compound & space group & case & expt. & theory & remark & result \\
\hline
RuCu4Ni & Amm2 & - & - & SevenNet-l3i5 (machine-learned potential) & without LO-TO splitting & highest zone-center phonon 244 cm-1 \\
Sn$_4$SSe$_6$Te & P3m1, No. 156 & - & - & rVV10 & - & elastic constant C33 32.25 GPa; elastic constant C44 8.07 GPa; Poisson's ratio (Hill average) 0.315 \\
CGe$_8$Si$_3$ & P3m1, No. 156 & - & - & PBEsol & - & volume 20 Å³/atom \\
Mg$_3$VRh$_4$ & R$\bar{3}$m, No. 166 & - & - & SCAN & doubtful: it includes the strain energy of another functional's geometry & formation energy -0.6 eV/atom \\
VRhCoNi & Pmmm, No. 47 & at the lattice parameters of VRhCoPt & - & PBEsol+SOC & doubtful & magnetic moment 0.2 μB/atom \\
LuPt2Ge2 & I4/mmm & - & - & PBEsol & - & volume 18 Å³/atom \\
Cd2TaN3 & C2/m & - & - & SevenNet-0 (machine-learned potential) & - & shear modulus (Hill average) 24.03 GPa; Young's modulus (Hill average) 67.29 GPa; Poisson's ratio (Hill average) 0.400; longitudinal speed of sound in a polycrystal 3.886 km/s; transverse speed of sound in a polycrystal 1.585 km/s; elastic Debye temperature 227.4 K \\
Ta$_2$Mo$_5$ & I4/mmm, No. 139 & - & - & r2SCAN & - & formation energy -0.2 eV/atom \\
C$_{10}$H$_6$As$_4$S$_4$ & Fmmm, No. 69 & - & - & rVV10 & - & volume 16 Å³/atom \\
CaZnTi$_4$O$_8$ & Amm2, No. 38 & - & - & r²SCAN+D3(BJ) & - & volume 10 Å³/atom \\
ordered GaTe$_{0.5}$S$_{0.5}$ & P4/mmm, No. 123 & at the lattice parameters of Al$_2$TeS & - & LDA & without LO-TO splitting & highest zone-center phonon 205 cm-1 \\
K$_2$Al$_2$S$_3$Te & C2, No. 5 & - & - & PBEsol+D3(BJ) & doubtful & hole mass (harmonic mean over directions) 1.632 m_e \\
W$_4$IrRh$_3$ & Fmm2, No. 42 & - & - & SG4 & - & density of states within about 0.2 eV of the Fermi level 0.685 states/eV per atom \\
PbH$_3$Cl & Cmc2$_1$, No. 36 & - & - & DD-RSH-CAM & - & calculated band gap 6.4 eV \\
V$_3$Ru$_2$ & P4/mmm, No. 123 & - & - & WC & - & density of states within about 0.2 eV of the Fermi level 1.156 states/eV per atom \\
PbMo$_6$C$_3$Ge$_4$ & R3m, No. 160 & - & - & PBEsol & - & volume 15 Å³/atom \\
orthorhombic Ge₄SSeTe₂ & Cmmm & - & - & PET-OMAD-S (machine-learned potential) & without LO-TO splitting & highest zone-center phonon 197 cm-1 \\
PbFCl-type LaSF & - & +1% (001) biaxial strain & - & PBEsol & - & static dielectric constant 18 \\
Ru$_9$Al & P$\bar{6}$m2, No. 187 & - & - & rSCAN & - & calculated band gap 0.0 eV \\
As$_4$Se$_2$S$_3$ & C2/c, No. 15 & uniaxial [100] strain of -3.6% & - & revPBE0 & doubtful & extinction coefficient at 589 nm 0.002 \\
KTlIn2Cl4 & P2/m & - & - & HSE06 & doubtful & hole mass (harmonic mean over directions) 0.361 m_e \\
InBi & P$\bar{6}$m2, No. 187 & uniaxial [0001] strain of -1% & unstrained InBi (P4/nmm): volume = 29.88 Å³/atom (diffraction) & r2SCAN & - & volume 30 Å³/atom \\
SrNb$_6$O$_{16}$ & Amm2, No. 38 & - & - & PBEsol & - & hole mass (harmonic mean over directions) 2.570 m_e \\
Nb4Ni3 & P6/mmm & on the lattice of Nb4Au3 & - & HSE06 & - & density of states within about 0.2 eV of the Fermi level 0.842 states/eV per atom; shear modulus (Hill average) 61.47 GPa; Young's modulus (Hill average) 144.5 GPa; elastic constant C11 157.6 GPa; elastic constant C12 19.79 GPa; elastic constant C13 30.64 GPa \\
GeSn$_8$C & R3m, No. 160 & - & - & PBEsol & - & density of states within about 0.2 eV of the Fermi level 0.227 states/eV per atom \\
C$_4$Se$_6$ & P2$_1$/c, No. 14 & at p = 1 GPa & - & r²SCAN+D3(BJ) & doubtful & electron effective mass 1.25 m_e \\
Y$_2$PdGe$_6$ & Amm2, No. 38 & - & - & r2SCAN & - & density 6.644 g/cm³; mean distance to the nearest neighbour 2.590 Å; lattice constant a 4.092 Å; lattice constant b 4.013 Å; lattice constant c 21.91 Å; mean distance from the Pd site to its 5 nearest neighbours 2.464 Å \\
TiCuPd & P6/mmm, No. 191 & - & - & PET-OMAD-S (machine-learned potential) & - & formation energy -0.3 eV/atom \\
ScPt5As & P4/mmm & - & - & r2SCAN & - & density 15.98 g/cm³; mean distance to the nearest neighbour 2.616 Å; lattice constant a 4.017 Å; lattice constant c 7.052 Å; mean distance from the Sc site to its 12 nearest neighbours 2.826 Å \\
RuCoPbO6 & P312 & -2.25% uniaxial strain along [0001] & - & PBEsol+DMFT & - & largest lasting moment of a d shell in the paramagnet 1.329 μB; largest instantaneous moment of a d shell 2.062 μB \\
NbSn & I4/mmm, No. 139 & uniaxial [001] strain of +0.8% & - & r2SCAN & - & volume 23 Å³/atom \\
COTe & R3m, No. 160 & - & - & vdW-DF3-opt1 & - & bulk modulus 8 GPa \\